DFT results

crystal & symmetry & system & functional & remark & calculated energy band gap [eV] & experimental value \\
\hline
Se$_2$Y$_3$(10-11) surface & R-3c, rhombohedral & 14.2 Å thick & HSE & - & 0.00 & - \\
Se$_2$SnTe$_2$Ti & P2/m, monoclinic & 2D sheet, 1-layer-thick film & r2SCAN-L & - & 0.00 & - \\
AgRu$_2$Y$_4$(0001) surface & R-3m, rhombohedral & 7.7 Å thick & r2SCAN+SOC & - & 0.00 & - \\
IrPd & Fddd & - & HSE & - & 0.00 & - \\
BiSbSe$_2$Te & R3m, rhombohedral & - & r2SCAN+D4 & - & 0.77 & BiSbSe2Te (tetradymite solid solution, R-3m): band gap 0.3 eV (77 K, scanning tunneling spectroscopy) \\
Ag$_2$Au$_8$Sc(100) surface & C2/m, monoclinic & 14.3 Å thick & HSE & - & 0.00 & - \\
ordered In$_{0.8}$Ga$_{0.2}$As(11-20) surface & R3m, rhombohedral & 6.4 Å thick & GGA-PBEsol & - & 0.34 & In0.8Ga0.2As (alloy, zinc blende, F-43m): band gap 0.52 eV (film, 300 K, photoluminescence) \\
CaNi3CuAg & Amm2 & - & r²SCAN & - & 0.00 & - \\
As$_3$Ga$_5$NP(010) surface & Imm2, orthorhombic & 7.6 Å thick & r²SCAN & - & 0.48 & - \\
Au$_2$PRbSe$_4$(010) surface & I222, orthorhombic & 12.0 Å thick & HISS & - & 2.97 & - \\
HgSSeZn(110) surface & P222$_1$, orthorhombic & 4.1 Å thick & HISS & - & 3.07 & - \\
AlNaSe$_2$ & I4/mcm, tetragonal & - & GW (G0W0 from r2SCAN) & - & 3.75 & - \\
CeO$_4$Si(110) surface & I4$_1$/amd, tetragonal & 9.9 Å thick & HSEsol & - & 3.38 & - \\
PtS$_7$Sn$_3$Te & R3m, rhombohedral & - & HSE & - & 1.03 & - \\
Al$_2$C$_2$CrNb$_3$(11-20) surface & P3m1, trigonal & 4.6 Å thick & PBEsol+DMFT & - & 0.00 & - \\
Ba$_3$Ge$_2$Zn$_4$(010) surface & C2/m, monoclinic & 4.4 Å thick & GGA-PBEsol & - & 0.00 & - \\
Y8IrZn2 & C2/m & - & HSE12s & - & 0.00 & - \\
Al$_7$Ga$_2$W$_2$(010) surface & C2/m, monoclinic & 12.2 Å thick & HSE & - & 0.00 & - \\
FeLa(11-20) surface & R-3m, rhombohedral & 3.9 Å thick & r²SCAN & - & 0.00 & - \\
BBiS$_4$Sr(001) surface & C2/m, monoclinic & 14.6 Å thick & HSE & - & 2.68 & - \\
tetragonal F$_2$Mg & - & - & HSE & - & 9.39 & band gap 12.2 eV \\
CrIr$_4$ & - & (110)-oriented film, film thickness ~8 Å, {210}-oriented with respect to the parent cubic axes, Ni in place of the outermost Ir & GGA-PBEsol & - & 0.00 & - \\
AgBaF$_5$(001) surface & P-1, triclinic & 7.6 Å thick & GGA-PBEsol & - & 1.84 & - \\
HfPo(11-20) surface & P6$_3$/mmc, hexagonal & 5.6 Å thick & GGA-PBEsol & - & 0.00 & - \\
Rb2TcCl2I4 & C2/m & (110) surface, 6.1 Å film & GGA-PBEsol & - & 0.00 & - \\
Cl$_6$GeMnTl$_2$(10-10) surface & R-3, rhombohedral & 8.3 Å thick & LDA & not the ground state; doubtful: the cells may differ in a second way, such as a distortion that only some of them made, so their differences needn't come from the stated change & 2.18 & - \\
Al2Cu & P21/m & (010) surface, 5.6 Å film & HSE & - & 0.00 & bulk Al2Cu (Al2Cu type, I4/mcm): band gap 0 eV (a metal, no gap) \\
CoNi$_3$Ru$_2$ & P3m1, trigonal & - & HSE & - & 0.00 & - \\
YNi2CuGa4 & R-3m & (11-20) surface, 6.1 Å film & HSEsol & - & 0.00 & - \\
GaIn$_2$Se$_2$Te & Cm, monoclinic & 2D sheet, 1-layer-thick film & HISS & - & 2.50 & - \\
Al$_2$As$_5$GaIn$_2$(010) surface & Imm2, orthorhombic & 4.1 Å thick & HISS+SOC & - & 2.47 & - \\
Cl$_4$Pa(001) surface & I4$_1$/amd, tetragonal & 5.6 Å thick & r²SCAN & doubtful & 0.00 & - \\